We ran r2SCAN on CdHgTe₂ (space group I4̄2d, no. 122) and found that its B_0 is 40 GPa.

We ran PET-OMat-S (machine-learned potential) on KGeP (space group R3m, no. 160) and found that its B_0 is 33 GPa.

We ran PBEsol on fluorite-type MgF₂ (space group Fm3̄m, no. 225) and found that its B_0 is 116 GPa. In the lab, MgF2 (P42/mnm) shows a bulk modulus of 105.1 GPa (Brillouin scattering at room temperature).

We ran PBEsol on Sn₅Ge₄Si₃ (space group Cm, no. 8) and found that its B_0 is 57 GPa.

We ran HISS+SOC on HfCu₄Al (space group F4̄3m, no. 216) and found that its B_0 is 139 GPa.

We ran PET-MAD-S 1.6 (machine-learned potential) on Rb₂GaF₅ (space group P4/mmm, no. 123) and found that its B_0 is 29 GPa.

We ran PET-OMAD-S (machine-learned potential) on Rh₂InSn (space group P4/mmm, no. 123) and found that its B_0 is 159 GPa.

When Cs2SrMnBr6 (space group P-3m1) is calculated with PET-OMat-S (machine-learned potential), the B_0 is 8 GPa.